DFT results

With hybrid DFT (HSE06), we obtain for Ag₂GaIn₂Sn₃ (C222, orthorhombic) (biaxially strained by +1% in the (100) plane) (remark: doubtful: it relaxed to a cell whose proportions differ from the given one's by over 8%) a cell volume per atom of 23.7 A^3/atom. Calculations on Al₃CoCu₂LiScTi (Pm, monoclinic) with DFT (r2SCAN) yield a bulk modulus B of 105 GPa. Calculations on NaNCO (R3m) (-1.2% biaxial strain in the (0001) plane) with TASK yield an effective mass of electrons of 0.66 mₑ. With hybrid DFT (HSE06), we obtain for NiAs-type NbS (P63/mmc) (+1.5% uniaxial strain along [1-100]) a calculated band-gap energy of 0.00 eV. Calculations on F₄GeNi (C2/c, monoclinic) with DFT (r2SCAN) yield a net spin moment of 0.33 Bohr magnetons per atom. Calculations on Ag₃Ga₂LaO₆ (C2/m, monoclinic) with DFT (r2SCAN) yield a cell volume per atom of 14.0 A^3/atom. Calculations on SSeV (Pm, monoclinic) (at the lattice parameters of TaSeS) with vdW-DF yield an electronic density of states near the Fermi level (within about 0.4 eV) of 0.596 states/eV per atom, a spin polarization near EF of 23.09 % and a largest single-site spin moment (m_max) of 1.084 Bohr magnetons. Calculations on Al₂Hf₆Pt (P6̄2m, hexagonal) (+1.6% axial strain in the [11̄00] direction) with DFT (PBEsol) yield an electronic density of states near the Fermi level (within about 0.2 eV) of 0.863 states/eV per atom, an E_strain of 2.381 meV per atom and a uniaxial stress σ (positive in tension) of 2.515 GPa. With rVV10, we obtain for SnTe2 (P63/mmc) a cell volume per atom of 33.2 A^3/atom. Calculations on C₂N₂Te₃ (Pnma, orthorhombic) with DFT (LDA) yield a cell volume per atom of 23.6 A^3/atom. Calculations on Zn5In2Se8 (I-4m2) (on the lattice of Zn5In2S8) with GAM yield a calculated band-gap energy of 1.62 eV. Calculations on gahnite (zinc aluminate) with hybrid DFT (HSE06) yield a calculated minimum direct band gap of 5.937 eV and a median optical transition energy of 13.92 eV. In experiments on SrZrO3 (Pnma), the bulk modulus is 157 GPa (powder, quoted from McKnight et al. and Knight and Bull). Calculations on SrZrO3 (R-3) with hybrid DFT (HSE06) yield a bulk modulus B of 125 GPa. With PET-OMat-S (machine-learned potential), we obtain for CrCu₉Sc₂ (P4/mmm, tetragonal) an isotropic shear modulus μ (Hill approximation) of 26.19 GPa, a Young's modulus E in the Hill approximation of 72.30 GPa, an elastic stiffness constant C11 of 121.8 GPa, an elastic stiffness constant C12 of 86.08 GPa, an elastic stiffness constant C13 of 92.84 GPa and an elastic stiffness constant C33 of 117.5 GPa. Calculations on Nb2FeIr2CoAl2 (P-4m2) with DFT (r2SCAN) yield a net spin moment of 0.37 Bohr magnetons per atom. With DFT (LDA), we obtain for HfNaTe₄Ti (Cm, monoclinic) a calculated band-gap energy of 0.00 eV. Calculations on C₃Nb₂V₂ (C2/m, monoclinic) with hybrid DFT (HSE06) yield a cell volume per atom of 11.2 A^3/atom. With DD-RSH-CAM, we obtain for O₈S₂Sn (C2/m, monoclinic) (at p = 1 GPa) a calculated band-gap energy of 7.32 eV. Calculations on BaHf₂O₆Pb (Fm3̄m, cubic) with SevenNet-l3i5 (machine-learned potential) yield a cell volume per atom of 14.6 A^3/atom. With DFT (PBEsol), we obtain for In₂PbTe₄ (I422, tetragonal) a cell volume per atom of 33.0 A^3/atom. Calculations on Ge₂Se₅ (C2/m, monoclinic) with SCAN yield a cell volume per atom of 25.8 A^3/atom. Calculations on Ag₂Cs₂HfS₄ (C222, orthorhombic) with PET-MAD-S 1.6 (machine-learned potential) yield an isotropic shear modulus μ (Hill approximation) of 13.65 GPa, a Young's modulus E in the Hill approximation of 34.61 GPa, a ν_VRH of 0.267, a longitudinal acoustic velocity (polycrystalline average) of 2.942 km s⁻¹, a polycrystalline shear wave velocity of 1.658 km s⁻¹ and a θD from elastic constants of 178.1 K. Calculations on RbSe₂Yb (R3̄m, rhombohedral) ((0001) in-plane biaxial strain of +1%, no out-of-plane cell relaxation) with hybrid DFT (HSE06) (remark: doubtful: two programs disagree under PBEsol; 4f levels left out) yield a calculated band-gap energy of 2.92 eV. Calculations on MnNi₂RhSe₈ (C2/m, monoclinic) (at p = 4 GPa) with rVV10 (remark: not the ground state) yield a cell volume per atom of 18.7 A^3/atom. With MACE-MPA-0 (machine-learned potential), we obtain for CrCuIn₂S₄ (Amm2, orthorhombic) an isotropic shear modulus μ (Hill approximation) of 13.04 GPa, a Young's modulus E in the Hill approximation of 36.00 GPa, a ν_VRH of 0.380, a longitudinal acoustic velocity (polycrystalline average) of 4.001 km s⁻¹, a polycrystalline shear wave velocity of 1.759 km s⁻¹ and a θD from elastic constants of 206.9 K. With SCAN, we obtain for MoPtTe₄ (C2/m, monoclinic) an electronic density of states near the Fermi level (within about 0.2 eV) of 0.431 states/eV per atom. Calculations on In₃NiSc₄ (P4/mmm, tetragonal) (spins antiparallel between neighbouring (100) planes) with SOGGA11 yield a cell volume per atom of 22.2 A^3/atom. Calculations on AgBC₄N₃P (R3m, rhombohedral) (-2.4% axial strain in the [112̄0] direction) with DFT (r2SCAN) yield a cell volume per atom of 20.2 A^3/atom. Calculations on In₃Sc₃Se₈Sn (R3̄m, rhombohedral) (at p = 1 GPa) with DFT (PBEsol) yield a cell volume per atom of 24.9 A^3/atom. With LAK, we obtain for CoPt2Al2 (Imm2) an electronic density of states near the Fermi level (within about 0.2 eV) of 0.534 states/eV per atom. Calculations on MgSe₃TeZn₃ (Cm, monoclinic) with PET-OMAD-S (machine-learned potential) yield a lowest optical phonon frequency at Γ (imaginary shown as negative) of 45.20 1/cm. With MGGAC, we obtain for Mo₃Se₈W (P6̄m2, hexagonal) (biaxially strained by -2% in the (0001) plane) a calculated minimum direct band gap of 1.670 eV.